{"compound": "SnSi₃C₄", "space_group": "P-43m", "system": "-1% biaxial strain in the (111) plane", "method": "DFT (PBEsol)", "static dielectric constant": 11.5}
{"compound": "orthorhombic ruthenium ditelluride", "method": "PET-OMat-S (machine-learned potential)", "volume [Å³/atom]": 23.4, "lab value": "volume = 22.66 Å³/atom (diffraction)"}
{"compound": "barium iron tantalate", "space_group": "P4/mmm", "system": "+3% biaxial strain in the (001) plane", "method": "DFT (PBE)", "remark": "not the ground state", "volume [Å³/atom]": 14.2}
{"compound": "BaAl2Te4", "space_group": "I422", "method": "PET-OMat-S (machine-learned potential)", "bulk modulus [GPa]": 21}